First-principles data

crystal; space group; theory; cell volume per atom [Å³ per atom]; measured
CdIn2Te4; I-42m; r²SCAN+rVV10; 35.1; CdIn2Te4 (I-4): volume = 34.10 Å³/atom (diffraction)
rhombohedral La-Y-Ir compound La3YIr2; R-3m, rhombohedral; r2SCAN; 31.4; -
orthorhombic potassium tantalum tungsten nitride (KTa2W4N8); Pmm2, orthorhombic; r2SCAN; 12.2; -
rhombohedral Cd2Sr3As2S2; R-3m, rhombohedral; r²SCAN+rVV10; 26.3; -
PbBiAl2O5F; P4/m; r2SCAN; 13.3; -
triclinic Pd8AsS7; P1, triclinic; r2SCAN; 17.6; -
Sr3PbSe3S; Pm-3m; r²SCAN+rVV10; 29.3; -
La4NiBi3S; R3m; r²SCAN+rVV10; 30.0; -
triclinic TcGa7Si8O28; P1, triclinic; r2SCAN; 11.1; -
monoclinic dibarium ferrite; P2_1, monoclinic; r²SCAN+U; 15.2; -
InTeS; P21/c; r²SCAN+rVV10; 27.6; -
monoclinic VAgOF4; P2_1/c, monoclinic; r2SCAN; 13.0; -
orthorhombic cobalt aluminum germanide (CoAlGe); Pnma, orthorhombic; r2SCAN; 14.2; -
tetragonal copper zinc hafnium telluride (Cu2ZnHfTe4); I-4, tetragonal; r2SCAN; 28.6; -
InCrNbO7; Pca21; r²SCAN+rVV10; 12.1; -
rhombohedral indium bismuth telluride (In2BiTe); R-3m, rhombohedral; r²SCAN+rVV10; 29.8; -